Computed values

1. chromium tetraphosphide (CrP4) (No. 15): r2SCAN length of lattice vector a 5.189 Å, b lattice parameter 10.842 Å, c lattice constant 5.954 Å, unit cell parameter beta 111.46 degrees; vs lab value: a = 5.191, b = 10.76, c = 5.771 Å (on the paper's own axes)
2. thallium cadmium sulfate (Tl2Cd2(SO4)3) (No. 198): r²SCAN, corrected for spin-orbit coupling enthalpy of formation -1.5 eV atom⁻¹